DFT results

Q: What does r²SCAN+rVV10 give for TaSnPtS6 [#8]?
A: The density of states within about 0.2 eV of the Fermi level is 0.405 states/eV per atom.

Q: What does DFT-PBEsol give for LiTiIrSn [#216]?
A: The static dielectric constant is 31.8.

Q: What does r²SCAN+D3(BJ)-ATM give for Sr2RuH6 [#225] (+1% isotropic strain within the (001) plane)?
A: The calculated smallest direct gap is 2.613 eV.

Q: What does PET-MAD-S 1.6 (machine-learned potential) give for CaMg2H6 [#123]?
A: The volume is 11.8 Å³/atom.

Q: What does SCAN+rVV10 give for SnSTe [#186]?
A: The formation energy is -0.19 eV/atom.

Task: estimate the GLLB-SC result for MgHgZn2Te4 [#156].
Answer: mean electron effective mass 0.09 m_e

Task: estimate the DFT-PBEsol result for AlB7N8 [#156] (-1% isotropic strain within the (0001) plane).
Answer: calculated band gap 2.53 eV

Q: What does PBEsol+DMFT give for V3S4Se2 [#156]?
A: The largest lasting moment of a d shell in the paramagnet is 0.538 μB, the largest instantaneous moment of a d shell is 1.886 μB and the mass enhancement of the quasiparticles is 1.509.

Task: estimate the MACE-MPA-0+D3(BJ) (machine-learned potential) result for scheelite-type HfSiO4.
Answer: volume 9.8 Å³/atom
In experiments on HfSiO4 (I41/amd), the volume is 10.73 Å³/atom (diffraction).

Task: estimate the PET-OMAD-S (machine-learned potential) result for CuAlTe2 [P-4m2].
Answer: mean lattice thermal conductivity at 300 K 11.75 W/(m K), lattice thermal conductivity across the c axis at 300 K 12.54 W/(m K), lattice thermal conductivity along the c axis at 300 K 10.17 W/(m K) and mean lattice thermal conductivity at 300 K with a single isotope of each element 12.06 W/(m K)
Experimentally, CuAlTe2 (I-42d) has a thermal conductivity of 5.6 W/(m K) (300 K, less the electrons' part). Experimentally, CuAlTe2 (chalcopyrite, I-42d) has a thermal conductivity of 3.2 W/(m K).

Task: estimate the r²SCAN+SOC result for TaMoCN [#25].
Answer: formation energy -0.76 eV/atom

Task: estimate the PET-OMat-S (machine-learned potential) result for Li6YLuAs4 [#12] (+2% isotropic strain within the (100) plane).
Answer: lowest optical phonon at the zone centre (negative if imaginary) 76.71 cm⁻¹

Q: What does rVV10 give for NiRe2O8 [P-3m1]?
A: The formation energy is -1.63 eV/atom.

Q: What does PET-MAD-S 1.6 (machine-learned potential) give for Mg2Cd2STe3 [Cm] (-3.6% biaxial strain in the (001) plane, other dimensions held)?
A: The energy relative to the unstrained cell is 25.19 meV/atom and the mean in-plane stress, positive in tension is -3.811 GPa.

Task: estimate the PBEsol+D4 result for Na2MgSiSe4 [#121] (at the lattice parameters of Na2CdSiSe4) (remark: without LO-TO splitting).
Answer: highest zone-center phonon frequency 407 cm-1

Q: What does DFT-PBEsol give for Y2ScInN4 [#123] ((001) biaxial strain, ε∥ = +3%, ε⊥ = 0)?
A: The energy relative to the unstrained cell is 28.44 meV/atom and the mean in-plane stress, positive in tension is 10.55 GPa.

Task: estimate the HISS result for PtPN [#198] (remark: doubtful: it includes the strain energy of another functional's geometry).
Answer: energy of mixing from PtN2 and PtP2 in the Pa-3 structure -124.2 meV/atom

Task: estimate the rVV10 result for VSnS2Se2 [#164] (+2% isotropic strain within the (0001) plane).
Answer: strain normal to the (0001) plane -2.349 %

Task: estimate the DFT (LDA) result for Ca3Cd2Cu2As4 [#164] (-0.75% isotropic strain within the (11-20) plane).
Answer: volume 20.2 Å³/atom

Task: estimate the r²SCAN+D3(BJ) result for KAgSe [#194] (remark: doubtful: it includes the strain energy of another functional's geometry).
Answer: formation energy -0.81 eV/atom

Q: What does DFT-PBEsol give for NbVN2 [#25] (superlattice period 2 + 2)?
A: The calculated band gap is 0.00 eV.

Task: estimate the HSE06+D3(BJ) result for Sb2Se2Te [#160] (uniaxial strain ε = +1.2% along [1-100]).
Answer: volume 26.9 Å³/atom
Experimentally, unstrained Sb2Se2Te (R3m) has a volume of 28.79 Å³/atom (diffraction).

Q: What does DFT (r2SCAN) give for Rb2PdP2 [#63]?
A: The volume is 29.0 Å³/atom.

Task: estimate the DFT (LDA) result for CdZnSi2P4 [#82].
Answer: volume 19.4 Å³/atom

Q: What does vdW-DF-cx give for Sc2CrMn2Fe [C2/m] (remark: doubtful)?
A: The net magnetic moment is 0.51 μB/atom.

Q: What does DFT (r2SCAN) give for ordered CdS0.8Se0.2 [#160] (remark: doubtful)?
A: The static dielectric constant is 9.3.

Task: estimate the optB88-vdW result for Rb2SeBr4I2 [#12] (remark: doubtful).
Answer: hole mass (harmonic mean over directions) 1.196 m_e

Task: estimate the DFT (LDA) result for WSTe [P3m1].
Answer: volume 20.3 Å³/atom

Q: What does OFR2 give for ScGa4AlAs6 [#156] (remark: doubtful)?
A: The mean electron effective mass is 0.86 m_e.

Q: What does r²SCAN+SOC give for TaMo2Si2C5 [#156]?
A: The formation energy is 0.08 eV/atom.

Task: estimate the DFT (r2SCAN) result for V2Pd [#129].
Answer: formation energy -0.20 eV/atom

Task: estimate the hybrid DFT (HSE06) result for Sr2TiNbO6 [#87] (uniaxial strain ε = +3% along [110]).
Answer: density of states within about 0.2 eV of the Fermi level 0.194 states/eV per atom